Simulation summary

Y3AlN in Pm-3m, -1.6% biaxial strain in the (111) plane by r²SCAN -> volume 21.2 Å^3/atom
PdGa in Pm-3m by optB88-vdW -> volume 15.4 Å^3/atom [observed: PdGa (P213): volume 14.68 Å³/atom (295 K, diffraction)]
Al<sub>2</sub>PdCuZr<sub>2</sub> in C2/m by HISS -> volume 16.8 Å^3/atom
ordered Ba<sub>0.5</sub>Sr<sub>0.5</sub>CaOTe in P3m1 by PBEsol -> volume 28.5 Å^3/atom
LuSbBr<sub>6</sub> in C2 by MACE-MPA-0+D3(BJ) (machine-learned potential) -> volume 33.2 Å^3/atom
GaZn<sub>3</sub>ScS<sub>6</sub> in R3m by mBEEF -> volume 20.9 Å^3/atom
HfZr2SiC4 in P3m1 by PBEsol -> volume 14.5 Å^3/atom
Sn<sub>2</sub>Ni<sub>3</sub>Au<sub>2</sub> in R-3m by PBEsol -> volume 15.4 Å^3/atom
MgPb<sub>2</sub>S<sub>3</sub> in P-3m1 by r2SCAN0+SOC -> volume 23.3 Å^3/atom
Al<sub>2</sub>RuNb in P4/mmm by MACE-MPA-0 (machine-learned potential) -> volume 15.1 Å^3/atom
ordered Sn<sub>0.875</sub>Ge<sub>0.125</sub> in Cm by PBEsol -> volume 33.3 Å^3/atom
ordered Hf<sub>0.5</sub>Zr<sub>1.5</sub>CN in Cmmm by r²SCAN -> volume 12.4 Å^3/atom
ZnNb<sub>4</sub>C<sub>2</sub>P in P-6m2 by MS0 -> volume 14.0 Å^3/atom
K2NiF4-type C2S by SOGGA -> volume 10.5 Å^3/atom [observed: Ca2SiO4 (P21/c): volume 12.32 Å³/atom (diffraction)]
SrCuSn in P63/mmc by BEEF-vdW -> volume 28.4 Å^3/atom
BiInK<sub>2</sub>I<sub>5</sub>Br in P1 by PBEsol -> volume 43.9 Å^3/atom
TlLiC in F-43m by r²SCAN -> volume 14.3 Å^3/atom
Ba<sub>4</sub>SbCl<sub>5</sub> in Immm by MACE-MPA-0 (machine-learned potential) -> volume 39.1 Å^3/atom
ordered Sr<sub>0.5</sub>Ca<sub>0.5</sub>AgCuSi<sub>2</sub> in C222 by HSE06 -> volume 18.4 Å^3/atom
HfPb<sub>2</sub>Se<sub>4</sub> in I4/mmm by MACE-MPA-0 (machine-learned potential) -> volume 29.1 Å^3/atom
LN-type zinc metatitanate, -1.5% uniaxial strain along [0001] by r²SCAN -> volume 10.2 Å^3/atom
ThCaLi<sub>2</sub>Te<sub>4</sub> in P2/m by PET-OMat-S (machine-learned potential) -> volume 30.4 Å^3/atom
GaPd<sub>2</sub>Mn in Fm-3m by HSE06 -> volume 14.9 Å^3/atom
Ba3SrO4 in Cmmm by PBEsol+D3 -> volume 19.6 Å^3/atom